[TPSS] Ge2Sn4Se5Te (P3m1), (11-20) in-plane biaxial strain of -1.5%, no out-of-plane cell relaxation: energy relative to the unstrained cell = 3.712 meV/atom, mean in-plane stress, positive in tension = -1.553 GPa
[hybrid DFT (HSE06)] ordered Rb2PdSe0.5S1.5 (Cm): transverse speed of sound in a polycrystal = 1.905 km/s, elastic Debye temperature = 209.6 K
[HSE06+BSE] GeTiO4 (C222_1): binding energy of the lowest direct exciton = 2.229 eV, energy of the lowest bright exciton = 4.376 eV, refractive index at 589 nm with excitons = 1.745
[B3LYP] SrMg2As2 (P-3m1), uniaxially strained by +3% along [0001]: theoretical band gap = 2.6 eV
[hybrid DFT (HSE06)] Cs2LiTlCl6 (Fm-3m): theoretical band gap = 2.9 eV
[DFT (r2SCAN)] La2CuAuZn4Sn2 (Amm2): density of states within about 0.4 eV of the Fermi level = 0.383 states/eV per atom, highest zone-centre vibration of the computed cell = 226.4 cm⁻¹
[r2SCAN+D3(BJ)] 2H-WS2 (P63/mmc), +2.25% shear strain between [0001] and [1-100] (remark: without LO-TO splitting): highest zone-center phonon frequency = 445 cm⁻¹ [experiment: unstrained WS2 (P63/mmc): highest zone-centre phonon 438.3 cm⁻¹ (powder, 300 K, infrared reflectance)]
[DFT (PBEsol)] Cs2MoOBr5 (I4mm), +3% (001) biaxial strain (remark: without LO-TO splitting): highest zone-center phonon frequency = 963 cm⁻¹
[DFT (r2SCAN)] ordered Cd0.5Hg0.5Se0.25Te0.75 (Pmm2): formation energy = -0.4 eV per atom
[DD-PBE0] chalcopyrite CdSiP2, uniaxially strained by +1% along [100]: theoretical band gap = 1.9 eV [experiment: unstrained CdSiP2 (chalcopyrite, I-42d): band gap 2.34 eV (single crystal, 300 K, optical absorption edge)]
[vdW-DF3-opt1] CNH6F (R3m) (remark: without LO-TO splitting): highest zone-center phonon frequency = 3057 cm⁻¹
[PET-OMat-S (machine-learned potential)] Ga2Al2PSb3 (R3m): elastic constant C44 = 26.56 GPa, Poisson's ratio (Hill average) = 0.259, Vickers hardness (empirical estimate) = 4.441 GPa, longitudinal speed of sound in a polycrystal = 4.536 km/s, transverse speed of sound in a polycrystal = 2.586 km/s, elastic Debye temperature = 282.4 K